When L21 InMnNi<sub>2</sub> is calculated with AM05, the density of states N(E) averaged over approximately E<sub>F</sub> ± 0.2 eV is 0.681 states/eV per atom, the average v<sub>F</sub> is 4.584 10⁵ m/s, the spin polarization ratio near the Fermi energy is -32.60 % and the largest local magnetic moment (spin contribution) is 3.527 μ_B. Experiment gives it an ordered moment of 3.7 μB (for Mn, 15 K, XMCD).
We ran optB88-vdW on Al<sub>2</sub>GaPAs<sub>2</sub> [Immm, #71] and found that its density of states N(E) averaged over approximately E<sub>F</sub> ± 0.2 eV is 0.420 states/eV per atom.
We ran HSEsol on a (110)-oriented V<sub>2</sub>Ti surface [I4/mmm, #139] (film thickness 6.4 Å) and found that its density of states N(E) averaged over approximately E<sub>F</sub> ± 0.2 eV is 1.108 states/eV per atom.
We ran r2SCAN on CuPbF6 [R-3] and found that its density of states N(E) averaged over approximately E<sub>F</sub> ± 0.2 eV is 0.344 states/eV per atom, its spin polarization ratio near the Fermi energy is -99.66 % and its largest local magnetic moment (spin contribution) is 0.867 μ_B.